tantalum pentoxide (Ta2O5) (space group Cmmm), (010) slab, 13.0-Å-thick slab by GGA-PBEsol -> IP 5.6 eV
Pb2SSe (space group P4/nmm), (100) surface, 6.4 Å film by GGA-PBEsol -> E_vac − E_CBM 4.0 eV
ordered Cd0.5Zn0.5Te(11-20) surface (space group R3m), 9.0-Å-thick slab by HSE06@PBE -> E_vac − E_CBM 3.6 eV
monoclinic triiron tetraselenide(010) surface, 6.8-Å-thick slab by GGA-PBE -> calculated energy band gap 0.0 eV [experiment: bulk Fe3Se4 (C2/m): band gap = 0 eV (metallic, no gap)]
ordered Hg0.5Zn0.5S(11-20) surface (space group R3m), 5.9-Å-thick slab by GGA-PBE -> IP 5.7 eV
Mg2SnSiN4 (space group I-4), (100) surface, 11.8 Å film by GGA-PBE -> workfunction 5.3 eV
CdSn2SeTe2(010) surface (space group P21/m), 8.8-Å-thick slab by GGA-PBE -> calculated energy band gap 0.7 eV
GaAlAsSb (space group R3m), (11-20) surface, 6.4 Å film by AM05 -> IP 4.8 eV
MnFeAl2Sn2 (space group P-4m2), (001) surface, 6.0 Å film by GGA-PBE (remark: doubtful: it includes the strain energy of another functional's geometry) -> surface energy per unit area 0.8 J m⁻²
NiPtV (space group Pmmm) by GGA-PBEsol -> volume per atom 13 Å³/atom
SnPb3O4 (space group Pm), two-dimensional crystal, 2-layer slab by DFT-LDA (remark: doubtful) -> E_vac − E_CBM 3.6 eV
ordered SrTe0.5S0.5 (space group P4/mmm) by r2SCAN meta-GGA -> calculated energy band gap 2.4 eV